YbAuSn (Imm2): theory against experiment

Volume: calculated: r2SCAN 23.42 Å³/atom | experiment: 23.23 Å³/atom (diffraction)